First-principles data

With PBE, we obtain for Ta2MoN3 (P-62m) an atomic volume of 11.4 Å^3/atom. With SevenNet-l3i5 (machine-learned potential), we obtain for Mn3IrN (P-4m2) (-1.6% uniaxial strain parallel to [100]) (remark: doubtful) an atomic volume of 11.8 Å^3/atom. Experiment gives unstrained Mn3IrN (Pm-3m) a volume of 11.98 Å³/atom (diffraction). With MACE-MPA-0 (machine-learned potential), we obtain for WVO4 (Cmmm) (+2.4% uniaxial strain parallel to [100]) (remark: doubtful: it relaxed to a cell whose proportions differ from the given one's by over 8%) an atomic volume of 11.7 Å^3/atom. Calculations on Pt3LiPd (Cm) with PBEsol yield an atomic volume of 14.4 Å^3/atom. With PBEsol, we obtain for Sr2Hg4CdIn (R-3m) (-0.8% uniaxial strain parallel to [1-100]) an atomic volume of 25.3 Å^3/atom. Calculations on NaLi2CuMoSe4 (P-42m) with PBE (remark: not the ground state) yield an atomic volume of 25.7 Å^3/atom. With rev-vdW-DF2, we obtain for WMoP2Br2 (P-6m2) an atomic volume of 18.6 Å^3/atom. Calculations on ordered Cd0.5Zn0.5O (P3m1) (under biaxial strain of -0.5% in the (0001) plane) with PBE+D3(BJ) yield an atomic volume of 14.1 Å^3/atom. With GFN1-xTB (tight binding), we obtain for InGa2P3 (Imm2) an atomic volume of 23.4 Å^3/atom. With PBE+D3(BJ), we obtain for NbVS3Te (P3m1) an atomic volume of 19.3 Å^3/atom. With PET-OMat-S (machine-learned potential), we obtain for L10 FePd (P4/mmm) (at a pressure of 10 GPa) an atomic volume of 12.4 Å^3/atom. With PBEsol, we obtain for Hg5Se4Te (I-4m2) (-1% uniaxial strain along [001]) an atomic volume of 29.9 Å^3/atom.